According to HSE06@PBE, fluorite cadmium difluoride (110) (film thickness 5.6 Å) has a calculated minimum direct energy gap of 5.226 eV. In the lab, bulk CdF2 (Fm-3m) shows a smallest direct gap of 8.4 eV.